Simulation summary

trigonal elemental selenium, applied [11-20]–[0001] shear of +4.5% / LDA / power reflection coefficient at 589 nm 35.69 % / index of refraction n for 589 nm light 3.880 / extinction coefficient κ (λ = 589 nm) 0.564 / index of refraction n for 193 nm light 2.352 / extinction coefficient κ (λ = 193 nm) 1.268 [lab value: unstrained Se (trigonal, P3121): refractive index 2.79 (single crystal, at 1060 nm, least principal value)]
Ca2TiO4 [I4/mmm] / MACE-MPA-0 (machine-learned potential) / E_form -3.20 eV/atom
C7H12Cl6N6O6 [C2], at 3 gigapascals / HSE06+D3(BJ) / mean atomic volume 10.4 Å3/atom [lab value: C7H12Cl6N6O6 (C2) at ambient pressure: volume 12.30 Å³/atom (295 K, diffraction)]
Y2Ni3MnGe4 [P-4m2] / LDA / net magnetization 0.24 μB/atom
cubic dimagnesium germanide, +2% equibiaxial strain in (111) / PBEsol / strain energy 6.200 meV atom⁻¹ / average in-plane normal stress (+ tensile, − compressive) 2.276 GPa
CaCu4SbAs [Cmmm], at 12 gigapascals / HSE06 / density of states within about 0.4 eV of the Fermi energy 0.128 states/eV per atom
Cs2HfF4Br2 [C2/m] / HSE06 / computed minimum direct energy gap 6.347 eV
Cu4PbSiS4Se2 [Cm], -3.6% biaxial strain in the (001) plane / TASK / computed band gap Eg 0.00 eV
NiMoF6 [R-3] / vdW-DF2 / E_form -2.51 eV/atom
Zr3TiO8 [P-43m], at 5 GPa / r²SCAN+rVV10 / mean atomic volume 10.6 Å3/atom
NbMnNi2 [I4/mmm], 120° spiral spin structure / r2SCAN / net magnetization 0.00 μB/atom
PtZr2S3Se3 [R3], on the lattice of HfZr2S3Se3 / HSE06+D3(BJ) / computed minimum direct energy gap 1.947 eV / median ħω of optical transitions 4.004 eV
Ba3ZrTi2O9 [Amm2], at 12 gigapascals / GW (G0W0 from r²SCAN) / computed band gap Eg 3.73 eV
AgTaI6 [C2/m] / LDA / computed band gap Eg 0.00 eV
iron distannide (FeSn2) [I4/mcm], applied [100]–[001] shear of +3% / WC / density of states within about 0.2 eV of the Fermi energy 0.557 states/eV per atom / electron spin polarization in an energy window around EF -22.70 % / max. atomic spin moment ms 1.695 Bohr magnetons [lab value: unstrained FeSn2 (C16 (CuAl2 type), I4/mcm): ordered moment 1.64 μB (for Fe, 5 K)]
As4SO7 [P-1] / rev-vdW-DF2 / harmonic mean of the directional hole effective masses 1.679 m₀